DFT results

- Rb2SnAs2S6 (space group P-3): r²SCAN+rVV10 principal EFG component V_zz at the Rb site -0.66 ×10²¹ V/m², (V_xx − V_yy)/V_zz at the Rb site 0.00, magnitude of the Rb quadrupole coupling constant 2.14 MHz, highest NQR transition frequency for Rb 1.07 MHz, principal EFG component V_zz at the Sn site -1.46 ×10²¹ V/m², (V_xx − V_yy)/V_zz at the Sn site 0.00
- Sn2CdMgRb4 (space group C2/m, #12): r²SCAN shifted to the HSE06 gap refractive index extrapolated to infinite wavelength 3.19, clamped-ion dielectric permittivity ε(∞) 10.2, refractive index at a wavelength of 589 nm 3.41, long-wavelength birefringence 0.750, birefringence value (Δn) at λ = 589 nm 1.520, lowest photon energy with direct absorption coefficient α_dir ≥ 1 μm⁻¹ 0.92 eV
- Ag2Cu3Pd4 (space group C2/m, #12): r2SCAN interband imaginary permittivity ε″ at 0.5 eV 21, interband imaginary permittivity ε″ at 0.75 eV 26, interband imaginary permittivity ε″ at 1 eV 34, interband imaginary permittivity ε″ at 1.25 eV 31, interband imaginary permittivity ε″ at 1.5 eV 22, interband imaginary permittivity ε″ at 2 eV 16
- ZnRhDy (space group Pnma, #62): r2SCAN spectral extent of optical hyperbolicity 0.00 eV, average interband ε₂ between 800 and 2500 nm 37
- Fe2GeO4 (space group I41/a): r²SCAN+U mean Bader charge on iron atoms 1.48 e, mean Bader charge on germanium atoms 2.42 e, mean Bader charge on oxygen atoms -1.35 e
- LiCa2MnH6 (space group Fm-3m): r2SCAN principal EFG component V_zz at the Li site 0.00 ×10²¹ V/m², principal EFG component V_zz at the Ca site 0.00 ×10²¹ V/m², principal EFG component V_zz at the Mn site 0.00 ×10²¹ V/m², principal EFG component V_zz at the H site 0.91 ×10²¹ V/m², (V_xx − V_yy)/V_zz at the H site 0.00, magnitude of the H quadrupole coupling constant 0.063 MHz
- ZnH2C4O4 (space group C2/c, #15): r2SCAN magnitude of the H quadrupole coupling constant 0.190 MHz, highest NQR transition frequency for H 0.145 MHz
- Sc7As2Te2 (space group Imm2): r2SCAN (remark: metallic, and in good metals electrons carry most of the heat) B/G 1.71, longitudinal sound velocity 5.35 km s⁻¹, speed of sound (transverse waves) 3.06 km s⁻¹, Debye velocity 3.40 km s⁻¹, characteristic Debye temperature Θ 361 K, κ_min 0.81 W/(m·K)
- ordered PdGe0.5Si0.5 (space group Pmn21, #31): r2SCAN mean Bader charge on palladium atoms -0.49 e, mean Bader charge on germanium atoms 0.33 e, mean Bader charge on silicon atoms 0.65 e
- Ti2In5Cl12 (space group C2/m, #12): r²SCAN+U+rVV10 minimum titanium–chlorine bond distance d_min 2.33 Å, minimum indium–chlorine bond distance d_min 2.72 Å
- YCu2Al (space group P63/mmc): r2SCAN real part ε_1 of the complex permittivity for 633 nm light -3.4, imaginary permittivity ε″ at 633 nm 16
- RhTeI (space group C2/m, #12): r²SCAN+rVV10 hole effective mass along b 1.1 mₑ, effective hole mass along a direction tilted 10° from the normal to the a–b plane 1.2 mₑ, hole effective mass at 10° from the a axis 1.7 mₑ
- IrLa2 (space group Pnma, #62): r2SCAN average interband ε₂ between 800 and 2500 nm 32
- BiInAu5 (space group P4/mmm, #123): r2SCAN compression modulus 102 GPa
- NiY3 (space group Pnma, #62): r2SCAN calculated band gap 0.00 eV [experiment: band gap 0 eV (metallic, no gap)]
- Pr3Co11B4 (space group P6/mmm): r2SCAN mean Bader charge on praseodymium atoms 1.40 e, mean Bader charge on cobalt atoms -0.19 e, mean Bader charge on boron atoms -0.52 e
- FeMo5Nb6 (space group Immm, #71): r2SCAN fractional change in magnetic moment per fractional change in volume 2.96, bulk modulus (K) 211 GPa
- LiRaPO4 (space group P31c): HSE06 calculated minimum direct band gap 6.06 eV, calculated band-gap energy (incl. SOC) 6.01 eV, calculated smallest same-k valence-to-conduction gap with SOC 6.01 eV
- Y5PSe5 (space group C2/m, #12): r²SCAN+rVV10 modulus of rigidity (G) 45.2 GPa, modulus of elasticity 112 GPa, transverse contraction ratio 0.24, D_calc 5.19 g/cc, bulk modulus (K) 71.3 GPa, universal anisotropy index A^U 0.99
- Nb2RbPSe10 (space group Pc, #7): r²SCAN + spin-orbit coupling SOC-induced valence-band spin splitting 2 meV, conduction-band spin splitting 11 meV
- YCsGeCl6 (space group P312, #149): r²SCAN+rVV10 m_n* parallel to the (001) plane 2.0 mₑ, electron effective mass m_e* along the c direction 2.9 mₑ
- WAmMnKO6 (space group P21, #4): r²SCAN+U magnitude of the Mn quadrupole coupling constant 5.04 MHz, highest NQR transition frequency for Mn 1.41 MHz, principal EFG component V_zz at the W site 4.95 ×10²¹ V/m², (V_xx − V_yy)/V_zz at the W site 0.32
- Ba2In2Bi2As (space group C2/m): r²SCAN+rVV10 reflectance at 450 nm 48 %, reflectance at 550 nm 45 %, reflectance at 633 nm 51 %, reflectance at 650 nm 53 %
- Cs4Mg3F10 (space group Cmce): r2SCAN density of states effective mass for electrons 0.49 mₑ, effective density of states at the conduction band edge at 300 K 8.7e+18 cm^-3, energy separation to the next conduction band 0.68 eV, m_h* 6.7 mₑ, effective hole mass for density of states calculations 12 mₑ, effective DOS N_v (T = 300 K) 1.1e+21 cm^-3